{"compound": "CoCuAl₂", "space_group": "Fm3̄m, #225", "system": "Zn_Cu, 1 out of 8", "method": "LDA", "remark": "doubtful", "substitutional energy [eV]": 0.69}
{"compound": "Rh₃InGaS₂", "space_group": "R3̄m, #166", "method": "AM05", "V/N [Å3/atom]": 16.5}
{"compound": "lithium chromium pyrophosphate (LiCrP₂O₇)", "space_group": "P2₁, #4", "system": "As_O (site 1 of 7), 1 out of 28", "method": "LDA", "theoretical largest Eg near the Fermi energy [eV]": 0.826, "theoretical electronic gap between occupied and empty levels [eV]": 0.826}
{"compound": "Cs₂CaI₄", "space_group": "I4/mmm, #139", "system": "Br_I (2-fold site), 1 out of 20", "method": "r2SCAN", "substitutional energy [eV]": -0.41}
{"compound": "B2 cobalt aluminide", "method": "MS1", "near-Fermi-level density of states (DOS, window half-width ≈ 0.4 eV) [states/eV per atom]": 0.444}
{"compound": "SrCoRuGe₂", "space_group": "I4̄m2, #119", "system": "(100) slab, film 8.2 angstroms in thickness", "method": "TM", "electron affinity [eV]": 3.95}
{"compound": "RhGaSe₃", "system": "sheet", "method": "HSE06", "electron affinity [eV]": 4.44}
{"compound": "tetragonal rutile vanadium dioxide", "system": "(101) slab, film 9.5 angstroms in thickness", "method": "MACE-MPA-0 (machine-learned potential)", "surface energy per unit area [J/m^2]": 0.94}
{"compound": "SrAu2ZnGa", "space_group": "I-4m2", "system": "(100) surface, 10.7 Å film", "method": "HSE06", "theoretical VBM–CBM gap [eV]": 0.00}
{"compound": "MgVRuCo", "space_group": "F4̄3m, #216", "method": "PBEsol+DMFT", "maximum PM-phase persistent d-shell moment [μ_B]": 0.099, "largest equal-time local magnetic moment of any d shell [μ_B]": 1.838}
{"compound": "CsUAuTe₃", "space_group": "Cmcm, #63", "system": "(110) slab, film 4.2 angstroms in thickness", "method": "r2SCAN", "max. atomic spin moment ms [μ_B]": 2.397}
{"compound": "ordered In₀.₅Ga₀.₅Sb", "space_group": "Pm, #6", "system": "Ge_Sb (site 5 of 6), 1 out of 12", "method": "HSE06", "remark": "doubtful: it includes the strain energy of another functional's geometry", "substitutional energy [eV]": 0.88}
{"compound": "CrVP₂O₈F₂", "space_group": "P1̄, #2", "system": "neutral v_O (site 1 of 4), supercell size: 28 atoms", "method": "PBEsol", "net magnetic moment of the simulation cell (spin only) [μ_B]": 8, "max. atomic spin moment ms [μ_B]": 2.398}
{"compound": "Zr₅Fe₄Rh", "space_group": "P4/mmm, #123", "system": "(101) slab, film 12.4 angstroms in thickness", "method": "r2SCAN", "near-Fermi-level density of states (DOS, window half-width ≈ 0.2 eV) [states/eV per atom]": 0.727, "near-EF spin polarization [%]": -12.70, "max. atomic spin moment ms [μ_B]": 2.631}
{"compound": "ordered Rb₀.₅K₂.₅As", "space_group": "P3m1, #156", "method": "HSE06", "effective mass of electrons [m0]": 0.14}
{"compound": "Ca₃Ir₂Ga", "space_group": "R3̄c, #167", "system": "Si_Ga, 1 out of 4", "method": "MS1", "remark": "doubtful: it includes the strain energy of another functional's geometry", "substitutional energy [eV]": -0.26}
{"compound": "ScNb2B4", "space_group": "Immm", "method": "PBEsol", "formation energy [eV/atom]": -0.87}
{"compound": "Mn₂FePd₃Ni₆", "space_group": "Amm2, #38", "system": "neutral V_Mn (next to 7 Ni and 5 Pd), 24-site supercell, all Δμ = 0 relative to the elemental phases", "method": "r²SCAN+rVV10", "remark": "doubtful: it includes the strain energy of another functional's geometry", "defect formation energy [eV]": 2.69}
{"compound": "L12 NbRu₃", "system": "Lu_Nb, 1 out of 8", "method": "MS1", "remark": "doubtful: it includes the strain energy of another functional's geometry", "substitutional energy [eV]": 1.19}
{"compound": "ordered Hg₀.₄Zn₀.₆Te", "space_group": "R3m, #160", "method": "Stillinger-Weber (force field)", "elastic stiffness coefficient c44 [GPa]": 14.47, "ν_VRH": 0.338, "longitudinal sound speed in the polycrystalline material [km/s]": 3.276, "vt (polycrystal) [km/s]": 1.621, "ΘD (elastic) [K]": 173.7}
{"compound": "ordered Hf₁.₅Ti₀.₅N", "space_group": "Amm2, #38", "method": "r2SCAN", "near-Fermi-level density of states (DOS, window half-width ≈ 0.4 eV) [states/eV per atom]": 0.413}
{"compound": "Hf₂SnSe₅Te", "space_group": "Cm, #8", "method": "rVV10", "formation energy [eV/atom]": -0.86}
{"compound": "columbite-type stannic oxide", "system": "As_O, 1 out of 16", "method": "r2SCAN", "unit-cell parameter a [Å]": 4.739, "b-axis length [Å]": 6.047, "lattice parameter c [Å]": 5.418, "doped-site bond distance d_avg, averaged over the 3 nearest neighbours [Å]": 2.286, "ΔV_atom/V_atom [%]": 8.859}
{"compound": "Pt4Ag", "space_group": "C2/m", "system": "(110) surface, 7.8 Å film", "method": "r2SCAN", "near-Fermi-level density of states (DOS, window half-width ≈ 0.2 eV) [states/eV per atom]": 1.443}
{"compound": "YScCu", "space_group": "I4mm, #107", "system": "neutral Y_Sc, supercell size: 27 atoms", "method": "r2SCAN", "near-Fermi-level density of states (DOS, window half-width ≈ 0.4 eV) [states/eV per atom]": 1.042}
{"compound": "Li2HgSnTe4", "space_group": "I-42m", "system": "Au substituting for Hg, 1 in 4", "method": "PBEsol", "substitutional energy [eV]": 0.88}
{"compound": "RuPtNi₂Al₄", "space_group": "P4/mmm, #123", "system": "Ag_Pt, 1 out of 4", "method": "r2SCAN", "near-Fermi-level density of states (DOS, window half-width ≈ 0.4 eV) [states/eV per atom]": 0.380}
{"compound": "MnFe3Co", "space_group": "I4mm", "system": "neutral Fe vacancy (next to 4 Fe and 4 Mn), 25-atom cell, from the pure elements", "method": "PET-OMat-S (machine-learned potential)", "defect formation energy [eV]": 1.78}
{"compound": "Mn₂ZnO₆", "space_group": "P3̄1m, #162", "system": "(112̄0) slab, film 9.6 angstroms in thickness", "method": "PBEsol", "theoretical VBM–CBM gap [eV]": 0.00}
{"compound": "Nb₈Ir", "space_group": "I4/mmm, #139", "method": "PET-OMAD-S (machine-learned potential)", "lowest optical-branch frequency at the BZ center (negative for an imaginary mode) [1/cm]": 94.29}
{"compound": "MoCo₂", "space_group": "P6₃/mmc, #194", "system": "(101̄0) slab, film 8.0 angstroms in thickness", "method": "HSE06", "remark": "doubtful", "work function φ [eV]": 4.32}
{"compound": "UBiTe", "space_group": "P4/nmm, #129", "method": "PBEsol", "net spin moment [Bohr magnetons per atom]": 0.87, "observed": "saturation moment per atom 0.7333 μB (single crystal, along c, 2 K, VSM magnetisation against field)"}